DFT results

According to DFT-PBEsol, In<sub>3</sub>Sb in Pmm2 has a volume of 26.7 Å³/atom. At the DFT-PBE level, Zn2SSe in P-4m2 shows a volume of 21.8 Å³/atom. At the DFT-PBE level, GaAl<sub>3</sub>O<sub>6</sub> in R3 shows a volume of 9.1 Å³/atom. At the Stillinger-Weber (force field) level, CdHgZn<sub>3</sub>Te<sub>5</sub> in Cm (Cm order with 67% unlike pairs) shows a volume of 30.4 Å³/atom. At the optB86b-vdW level, face-centered cubic Cu shows a volume of 11.7 Å³/atom. As measured, it has a volume of 11.49 Å³/atom (180 K, diffraction). According to MACE-MPA-0 (machine-learned potential), Fe4CoPtNi2 in P4/mmm has a volume of 12.2 Å³/atom. At the DFT-PBE level, CoAg in Fdd2 shows a volume of 14.5 Å³/atom. At the MACE-MPA-0 (machine-learned potential) level, Pb<sub>3</sub>ZrTi<sub>2</sub>O<sub>9</sub> in Cmm2 shows a volume of 14.8 Å³/atom. According to PBE+D3(BJ), Ti2SiTe6 in C2/m (+1% biaxial strain in the (001) plane) has a volume of 25.9 Å³/atom. At the DFT-r2SCAN level, sphalerite-type CdSe shows a volume of 28.7 Å³/atom. Measurements on CdSe (P63mc) find a volume of 28.05 Å³/atom (diffraction). At the GFN1-xTB (tight binding) level, GeSi6C in Pm shows a volume of 19.2 Å³/atom. According to MACE-MPA-0 (machine-learned potential), Nb<sub>8</sub>N<sub>5</sub> in P4/mmm has a volume of 12.8 Å³/atom. At the DFT-r2SCAN level, SrAgAs in P6<sub>3</sub>/mmc shows a volume of 24.9 Å³/atom. Experiment gives it a volume of 24.55 Å³/atom (diffraction). According to DFT-PBE, Li2AgAu in Fm-3m has a volume of 15.5 Å³/atom. At the Stillinger-Weber (force field) level, CdZn<sub>4</sub>Se<sub>5</sub> in I-4m2 (-1.2% biaxial strain in the (001) plane) shows a volume of 23.4 Å³/atom. At the PET-OMAD-S (machine-learned potential) level, BaCdMoWO<sub>8</sub> in I-4 shows a volume of 14.3 Å³/atom.